Calculated properties

formula; symmetry; system; method; remark; result; measured
Nb5SiAs2; No. 140; -; DFT (PBEsol); -; "electronic density of states near the Fermi level (within about 0.4 eV) 0.543 states/eV per atom; G_H 107.1 GPa; E_Hill 273.2 GPa; elastic modulus C11 377.9 GPa; elastic modulus C12 143.8 GPa; elastic modulus C13 127.2 GPa"; -
Ta5Mo; P4/mmm; (110) surface, 4.6 Å film; DFT (PBEsol); -; electronic density of states near the Fermi level (within about 0.2 eV) 1.425 states/eV per atom; -
BaMgH4; Cmcm; -; HISS; -; theoretical minimum direct band gap 4.066 eV; -
Bi4V2O11; No. 2; W at the vanadium position, 1 in 4; HISS; doubtful: differences from other cells or methods may come from unequal k-meshes, smearings or other settings; highest spin moment of any atom 0.757 μB; -
GdAlF6; No. 225; -; DFT (PBEsol); -; net magnetization 0.88 μB/atom; -
Ca3MgF8; No. 71; -; DFT (r2SCAN); -; Debye temperature Θ_D from the average sound velocity 397.1 K; -
Cu; Fm-3m; Sn substituting for Cu, 1 in 27; hybrid DFT (HSE06); -; electronic density of states near the Fermi level (within about 0.4 eV) 0.253 states/eV per atom; -
Fe5Ag3PtNi; Pmm2; -; EAM (force field); doubtful: the cell and its end members may not have kept one structure; formation energy referenced to the Pmmm phases of Fe5Pt4Ni and Fe5Ag4Ni 42.18 meV per atom; -
Al2Ge2O7 (001); No. 15; 13.7 Å film; HSE06@PBE; -; ionization potential (IP) 9.19 eV; -
CaMgS2 (001); No. 63; 13.7 Å film; HISS; -; theoretical electronic band gap 4.64 eV; -
rocksalt barium telluride; No. 225; -; PET-MAD-S 1.6 (machine-learned potential); -; "longitudinal wave velocity of the polycrystalline aggregate 3.284 km s⁻¹; shear sound speed (polycrystalline) 1.908 km s⁻¹; Debye temperature Θ_D from the average sound velocity 178.9 K"; -
CV2; No. 60; -; DFT (r2SCAN); -; volume 10.8 Å3/atom; volume = 10.99 Å³/atom (diffraction)
KAg2PSe4 (100); No. 121; 10.3 Å film; r²SCAN+rVV10; -; surface formation energy 0.30 J/m2; -
Ba2TmCu3O6; P4/mmm; -; DFT (PBEsol); -; ΔE_f -1.89 eV per atom; -
Co3Ga2Al2 (0001); No. 166; 6.4 Å film; hybrid DFT (HSE06); doubtful: it includes the strain energy of another functional's geometry; surface formation energy 1.53 J/m2; -
wolframite-type ScTaO4; P2/c; Ce substituting for Sc, 1 in 4; r²SCAN+SOC; -; "net spin magnetisation per cell 0.981 μB; highest spin moment of any atom 0.935 μB; maximum absolute site-resolved orbital moment m_orb 0.188 μB"; -
GaB2As3; No. 8; -; PET-OMat-S (machine-learned potential); -; incompressibility 99 GPa; -
TaNb2W3 (110); No. 123; 4.5 Å film; PET-OMat-S (machine-learned potential); -; surface formation energy 2.61 J/m2; -
RbSe; No. 189; -; PBEsol+D3(BJ); doubtful: it includes the strain energy of another functional's geometry; ΔE_f -0.91 eV per atom; -
PdSbF6 (001); No. 225; 12.5 Å film; WC; doubtful: this method may have relaxed the cell to another structure than the given one; electronic density of states near the Fermi level (within about 0.2 eV) 0.311 states/eV per atom; -
CaRhGa3 (100); No. 107; 12.6 Å film; r²SCAN+rVV10; doubtful: the cell's symmetry or starting geometry may have kept it from a lower structure; electronic density of states near the Fermi level (within about 0.2 eV) 0.513 states/eV per atom; -
NiAuSn2; No. 59; -; DFT (PBEsol); -; volume 19.6 Å3/atom; -
Ti4InBiN2; No. 187; O at the N position, 1 in 8; DFT (r2SCAN); -; "lattice parameter along the a axis 3.221 angstrom; unit cell dimension c 13.38 angstrom; mean dopant–neighbour distance over the 6 closest atoms 2.134 angstrom; relative variation of the volume per atom 0.141 %"; -
zinc(II) oxide; No. 62; -; hybrid DFT (HSE06); -; theoretical electronic band gap 2.54 eV; ZnO (wurtzite, P63mc): band gap = 3.37 eV